DFT results

A Sn substitutional on In (Sn$_{\mathrm{In}}$) in indium manganese iron oxide In$_{2}$MnFeO$_{6}$ (space group P$\bar{6}$m2) (1/6 substitution) was studied in DFT (r2SCAN) (remark: not the ground state; doubtful: it includes the strain energy of another functional's geometry), where its substitution energy E$_{sub}$ equals 0.65 eV.
Within DFT (PBE), the (1 1 0) facet of Ge-IV (H-terminated 5.0 Å slab) is found to have an E$_{vac}$ − E$_{CBM}$ of 3.57 eV.
Within DFT (r2SCAN), the (11$\bar{2}$0) facet of gallium aluminum phosphide GaAlP$_{2}$ (space group R3m) (3.9-Å-thick slab) is found to have an E$_{vac}$ − E$_{CBM}$ of 3.69 eV.
CsLaSi4 (space group C2221) was studied in DFT (PBEsol), where its E$_{f}$ equals -0.17 eV per atom.
Within PET-OMat-S (machine-learned potential), Ag$_{2}$As$_{2}$S$_{3}$Se$_{3}$ (space group Cm) is found to have a Γ-point frequency of the computational cell's topmost phonon branch of 401.8 1/cm.
Within revPBE, Sb substituting for Zr in ZrSeF2 (space group P4/mmm) (1 in 8) (remark: doubtful) is found to have a calculated largest E$_{g}$ near the Fermi energy of 0.609 eV.
A neutral O vacancy (V$_{\mathrm{O}}$) in magnesium oxide MgO (supercell size: 54 atoms, chemical potential limit: Mg-rich) was studied in DFT (PBE), where its formation enthalpy equals 1.23 eV.
The (1 0 0) facet of tetragonal SrTiO$_{3}$ (space group I4/mcm) (11.0-Å-thick slab) was studied in DFT (PBEsol), where its E$_{surf}$ equals 1.09 J/m2.
The (11$\bar{2}$0) facet of gallium aluminum nitride GaAlN$_{2}$ (space group P3m1) (7.9-Å-thick slab) was studied in DFT (PBE) (remark: doubtful: the cell isn't fully relaxed), where its E$_{surf}$ equals 1.91 J/m2.
Nb substituting for Sn (site 1 of 2) in a sheet of TaSn3Se8 (1 in 6) was studied in DFT (PBEsol), where its N(E) within ~0.4 eV of E$_{F}$ equals 0.302 states/eV per atom.
chalcopyrite CuGaS$_{2}$ (space group I$\bar{4}$2d) was studied in DFT (PBEsol), where its cell volume per atom equals 18.3 Å^3/atom. Experiment gives it a volume of 18.75 Å³/atom (diffraction).
Ti$_{2}$GeSiO$_{8}$ (space group C2) was studied in HSEsol, where its calculated largest E$_{g}$ near the Fermi energy equals 5.832 eV and its calculated gap between the highest occupied and lowest unoccupied levels equals 5.832 eV.
Within DFT (PBEsol), Hf2CSn MAX phase (space group P63/mmc) is found to have a N(E) within ~0.4 eV of E$_{F}$ of 0.345 states/eV per atom.
Within PBE+D3(BJ), a Zn substitutional on Ga (Zn$_{\mathrm{Ga}}$) in chalcopyrite CuGaSe$_{2}$ (space group I$\bar{4}$2d) (1/8 substitution) (remark: doubtful: it includes the strain energy of another functional's geometry) is found to have a substitution energy E$_{sub}$ of 0.26 eV.
The (0 1 0) facet of thallium tantalum sulfide TlTaS$_{3}$ (space group Pnma) (5.2-Å-thick slab) was studied in DFT (r2SCAN), where its ionization energy equals 6.46 eV.
Within DFT (LDA), the magnesium zinc oxide MgZnO$_{2}$ (space group P3m1) is found to have a calculated band gap of 1.53 eV. Experimentally, Mg0.5Zn0.5O (alloy) has a band gap of 4.5 eV (film).